First-principles data

| compound | symmetry | case | theory | remark | mean atomic volume [Å^3/atom] | measured |
|---|---|---|---|---|---|---|
| monoclinic Nb3HfSi4 | Pm | - | DFT-LDA | - | 15.2 | - |
| hexagonal niobium phosphide (NbP) | P-6m2 | -2.25% (10-10) biaxial strain | r²SCAN | - | 15.6 | - |
| Zn2SiO4 | I-42d | -0.75% biaxial strain in the (001) plane | r²SCAN | - | 11.3 | unstrained Zn2SiO4 (R-3): volume 12.52 Å³/atom (diffraction) |
| orthorhombic Sn3Cu12Sb | Pmm2 | +0.75% (001) biaxial strain | PET-OMat-S (machine-learned potential) | - | 14.7 | - |
| rhombohedral NiRuSi4 | R-3m | P = 12 GPa | PET-OMat-S (machine-learned potential) | - | 13.4 | - |
| BaFeV2O7 | Pmn21 | - | PBE+U | - | 15.4 | - |
| cubic ScK3F6 | - | - | PET-OMat-S (machine-learned potential) | - | 18.8 | - |
| cubic Zn3CdSe4 | P-43m | - | MACE-MPA-0 (machine-learned potential) | - | 25.3 | - |
| orthorhombic SnTiPb2O6 | Pmm2 | +1% (001) biaxial strain | GGA-PBE | - | 13.9 | - |
| tetragonal GaScN2 | P-4m2 | uniaxial strain ε = +3% along [100] | revPBE | - | 13.8 | - |
| monoclinic Ni3PtSi4 | Pm | +1% (001) biaxial strain | GFN1-xTB (tight binding) | doubtful: it relaxed to a cell whose proportions differ from the given one's by over 8% | 14.7 | - |
| GeSi3O8 | C2 | -1.5% uniaxial strain along [010] | optB88-vdW | - | 13.8 | - |
| orthorhombic NiRe5 | Cmmm | P = 7.5 GPa | GGA-PBEsol | - | 13.6 | - |
| 1T-palladium ditelluride | - | - | PBE+D3(BJ) | - | 23.8 | volume 23.90 Å³/atom (113 K, diffraction) |
| monoclinic LuYLa2O6 | Pm | uniaxial strain ε = +1.5% along [100] | MACE-MPA-0 (machine-learned potential) | - | 15.0 | - |
| tetragonal Al2ZnSiO6 | I4/m | - | r2SCAN+D3(BJ) | - | 10.0 | - |